{"compound": "SrAgZn2In", "space_group": "Imm2, No. 44", "method": "MACE-MPA-0 (machine-learned potential)", "shear modulus (Hill average) [GPa]": 16.47, "Young's modulus (Hill average) [GPa]": 43.68, "Poisson's ratio (Hill average)": 0.326, "longitudinal speed of sound in a polycrystal [km/s]": 3.199, "transverse speed of sound in a polycrystal [km/s]": 1.626, "elastic Debye temperature [K]": 189.4}
{"compound": "TaMoPt6", "space_group": "P-6m2, No. 187", "method": "DFT-HSE06", "density of states within about 0.2 eV of the Fermi level [states/eV per atom]": 0.397}
{"compound": "TaRhCu2", "space_group": "I-4m2, No. 119", "method": "DFT-HSE06", "density of states within about 0.2 eV of the Fermi level [states/eV per atom]": 0.449, "mean Fermi velocity [10⁵ m/s]": 2.300}
{"compound": "Ni3Sn4", "space_group": "C2/m, No. 12", "system": "pressure: 15 GPa", "method": "DFT-r2SCAN", "volume [Å³ per atom]": 16.0, "lab value": "Ni3Sn4 (C2/m) at ambient pressure: volume = 17.86 Å³/atom (diffraction)"}
{"compound": "Ti2Nb2C3N", "space_group": "Cmmm", "method": "DFT-r2SCAN", "lattice constant a [Å]": 6.226, "lattice constant b [Å]": 8.773, "lattice constant c [Å]": 3.102, "density [g/cm³]": 6.499, "mean distance to the nearest neighbour [Å]": 2.173}
{"compound": "AlB2N3", "space_group": "Cmc2_1, No. 36", "method": "evGW0@PBEsol", "theoretical band gap [eV]": 6.11}
{"compound": "YNi3Mn2", "space_group": "P6/mmm, No. 191", "method": "MACE-MPA-0 (machine-learned potential)", "energy of formation [eV per atom]": -0.23}
{"compound": "Sr2Au4ZnAgAl4", "space_group": "C2/m", "system": "at 0.5 GPa", "method": "DFT-HSE06", "theoretical band gap [eV]": 0.00}
{"compound": "HfZrMoPt", "space_group": "P4mm", "method": "DFT-HSE06", "volume [Å³ per atom]": 18.2}
{"compound": "LaYCu2O4", "space_group": "P-3m1, No. 164", "system": "superlattice with 1/1 periodicity", "method": "SevenNet-l3i5 (machine-learned potential)", "energy of formation [eV per atom]": -2.33}
{"compound": "Ta2WReP4", "space_group": "P-6m2, No. 187", "method": "rSCAN", "remark": "doubtful: it includes the strain energy of another functional's geometry", "energy of formation [eV per atom]": -0.66}
{"compound": "Y4AuZn", "space_group": "P4/mmm, No. 123", "method": "DFT (LDA)", "density of states within about 0.2 eV of the Fermi level [states/eV per atom]": 1.496}
{"compound": "Ag2Cu3Zn", "space_group": "P4/mmm, No. 123", "method": "DFT-r2SCAN", "density [g/cm³]": 9.494, "mean distance to the nearest neighbour [Å]": 2.617, "lattice constant a [Å]": 2.788, "lattice constant c [Å]": 10.62, "mean distance from the Cu site to its first shell of neighbours [Å]": 2.721}
{"compound": "Pb3Sn3S4Se2", "space_group": "P3m1, No. 156", "method": "LAK", "remark": "doubtful: it relaxed to a cell whose proportions differ from the given one's by over 8%", "mean electron mass [electron masses]": 0.30}
{"compound": "BaNi2P2", "space_group": "I4/mmm, No. 139", "method": "DFT-HSE06", "remark": "doubtful: it relaxed to a cell whose proportions differ from the given one's by over 8%; without LO-TO splitting", "top optical phonon [cm⁻¹]": 338}
{"compound": "TiVGe", "space_group": "I4/mmm, No. 139", "system": "+1% [100] uniaxial strain", "method": "DFT-PBEsol", "lowest optical phonon at the zone centre (negative if imaginary) [cm⁻¹]": 130.6}